First-principles data

Compound & Symmetry & Case & experiment & Functional & Remark & Result \\
\hline
ordered In0.5Ga0.5S0.5Se0.5 & #160 & isolated sheet, 1-layer-thick film & - & rSCAN & - & CBM depth below vacuum 4.41 eV \\
Ga6As5Sb & R3 & - & - & r2SCAN+D3(BJ) & - & theoretical widest band gap in the vicinity of the Fermi level 0.562 eV; theoretical gap between the highest occupied and lowest unoccupied levels 0.562 eV \\
Ba2SnPbHf4O12 & #25 & - & - & revPBE & doubtful & direction-averaged hole mass m_h (harmonic mean) 2.346 m_0 \\
Fe4Ni & #87 & - & Fe0.8Ni0.2 (alloy, ε (hcp), P63/mmc): bulk modulus = 171.8 GPa (high-pressure phase, extrapolated to zero pressure, diamond-anvil XRD) & PET-OMat-S (machine-learned potential) & - & incompressibility 158 GPa \\
ordered Ba0.5Sr0.5 & #221 & - & - & PBEsol & - & DOS near E_F (about ±0.4 eV) 1.447 states/eV per atom; G_H 6.06 GPa; Young's modulus E in the Hill approximation 15.29 GPa; mixing enthalpy (reference states: Sr and Ba, both in space group Im-3m) 0.821 meV/atom; Voigt-Reuss-Hill Poisson ratio ν_VRH 0.262; polycrystalline longitudinal sound velocity 2.352 km s⁻¹ \\
PdNiGeSi & #31 & (100) surface, d_slab = 5.1 Å & - & PBE & - & DOS near E_F (about ±0.2 eV) 0.420 states/eV per atom \\
Sn4SeS3 & Pm & sheet, 2 layers & SnS0.75Se0.25 (alloy, orthorhombic, Pnma): smallest direct gap = 1.2 eV (film, UV-Vis transmission) & PBE & - & theoretical minimum vertical band gap 0.988 eV \\
3R-niobium disulphide & - & isolated sheet, layer count 4 & - & rev-vdW-DF2 & - & work function 6.34 eV \\
GaAl2PAs2 & #156 & (11-20) surface, d_slab = 4.0 Å & - & rev-vdW-DF2 & - & CBM depth below vacuum 3.88 eV \\
ordered AlP0.2As0.8 & #82 & (100) surface, d_slab = 4.5 Å & - & SevenNet-0 (machine-learned potential) & - & E_surf 0.72 J/m2 \\
Ba2PbHfO6 & #225 & Sb-for-Pb substitution, site fraction 1/4 & - & r2SCAN & - & substitution energy E_sub -1.11 eV \\
MnFe2Ni9 & #123 & - & - & MEAM (force field) & - & G_H 85.92 GPa; Young's modulus E in the Hill approximation 222.8 GPa; elastic tensor component C11 266.9 GPa; elastic tensor component C12 139.6 GPa; elastic tensor component C13 139.7 GPa; elastic tensor component C33 269.8 GPa \\
WC-type NbN & P-6m2 & (11-20) surface, 8.9 Å film & - & PBE & - & DOS near E_F (about ±0.2 eV) 0.553 states/eV per atom \\
pyrochlore lanthanum dititanate & #227 & Nb-for-Ti substitution, site fraction 1/8 & - & PBEsol & - & lattice parameter a 10.41 angstrom; average distance from the dopant site to its 6 nearest neighbors 1.999 angstrom; relative change in volume per atom 1.027 % \\
magnesium germanium nitride (MgGeN2) & #156 & (11-20) surface, d_slab = 12.8 Å & - & vdW-DF-C09 & - & CBM depth below vacuum 3.88 eV \\
Cs3La3Si2I4 & #9 & Ba-for-La substitution (site 1 of 3), site fraction 1/6 & - & PBEsol & doubtful: it includes the strain energy of another functional's geometry & substitution energy E_sub -0.22 eV \\
Pb3C2Sn & #20 & - & - & PET-OMat-S (machine-learned potential) & - & Debye temperature derived from elastic moduli 190.3 K \\
gallium(III) phosphide (GaP) & #166 & neutral Li at an interstitial site, in the gallium-rich limit, using a cell of 28 atoms & - & LDA & - & E_form 0.26 eV \\
SmOCl & P4/nmm & (100) surface, 3.9 Å film & - & PBEsol & - & mean nearest-neighbour (NN) spacing 2.403 angstrom; slab thickness d between the centres of the outermost atoms 3.001 angstrom; shortest interatomic distance 2.188 angstrom \\
ThTl3 & #221 & (111) surface, d_slab = 11.0 Å & - & r2SCAN+SOC & doubtful: it includes the strain energy of another functional's geometry & E_surf 0.69 J/m2 \\
WMoC & #156 & (11-20) surface, d_slab = 6.1 Å & - & PBEsol & - & theoretical bandgap energy 0.00 eV \\
ordered Cd0.5Hg0.5Te & #156 & (11-20) surface, d_slab = 4.6 Å & - & PET-MAD-S 1.6 (machine-learned potential) & - & E_surf 0.19 J/m2 \\
ThCr2Si2-type BaRh2As2 & - & neutral Ba vacancy, supercell of 25 atoms & - & PBEsol & - & DOS near E_F (about ±0.4 eV) 0.556 states/eV per atom \\
AlGaZnO4 & #74 & Au-for-Zn substitution, site fraction 1/4 & - & r2SCAN & - & M_tot per cell 1 μ_B; largest on-site spin moment 0.407 μ_B \\